Calculated properties

Formula  Space group  Case  Method  Remark  Result  lab value
Lu5Ir2  C2/c  -  r²SCAN  -  length of lattice vector a 15.12 Å; unit cell dimension b 6.377 Å; length of lattice vector c 7.060 Å; density 12.38 g/cc; average distance from each atom to its closest neighbor 2.743 Å; β angle of the conventional unit cell 96.98 °  a = 15.062, b = 6.279, c = 7.073 Å (on the paper's own axes)
Ga3As2Sb(110) slab  Cmc21  d_slab = 12.1 Å  SCAN+rVV10  -  calculated bandgap energy 1.1 eV  -
NbV2(10-10) slab  P63/mmc  d_slab = 13.1 Å  WC  -  calculated bandgap energy 0.0 eV  -
Pd4NiIn5(110) slab  P4/mmm  d_slab = 6.8 Å  r2SCAN+rVV10  -  work function φ 4.5 eV  -
InAlO2  R-3m  Si_Al, 1 out of 7  SG4  doubtful  substitution energy 1.0 eV  -
CrFePt6  P4/mmm  -  PBEsol  -  E_form -0.2 eV atom⁻¹  -
RbCuO2(100) slab  Cmcm  d_slab = 9.7 Å  r²SCAN  -  specific surface energy 0.3 J/m^2  -
Ba2Ag2CoO2Se2  I4/mmm  -  N12  -  calculated bandgap energy 0.0 eV  band gap = 1.49 eV (optical)
Sc2SiTe  R-3m  P_Si, 1 out of 7  HSE06  -  DOS near E_F (about ±0.4 eV) 0.150 states/eV per atom  -
ZnAl  P4/nmm  -  r²SCAN  -  E_form 0.0 eV atom⁻¹  -
Hf2Nb2CN3  P4/mmm  neutral Hf-on-Nb antisite, 32-atom cell  r²SCAN  -  avg. 1NN radial relaxation around the defect (+ outward, − inward) -0.015 Å; max. displacement of host atoms 0.029 Å  -
MgZnS2  Cm  -  PBEsol  -  Θ_D (elastic) 341.4 K  -
TaNb3VN5  Amm2  neutral N vacancy (site 1 of 5), 50-atom cell  PBEsol  -  DOS near E_F (about ±0.4 eV) 0.235 states/eV per atom  -
InAlTe3(010) slab  P21/c  d_slab = 16.2 Å  HSE12+SOC  doubtful: the cells may differ in a second way, such as a distortion that only some of them made, so their differences needn't come from the stated change  valence band maximum below the vacuum level 6.0 eV  -
ditantalum silicide  I4/mcm  Ga_Ta, 1 out of 16  LDA  -  DOS near E_F (about ±0.4 eV) 0.571 states/eV per atom  -
SrRh2P2  P3221  V_Sr^×, 30-site supercell, all Δμ = 0 relative to the elemental phases  PBEsol  -  E_form 3.9 eV  -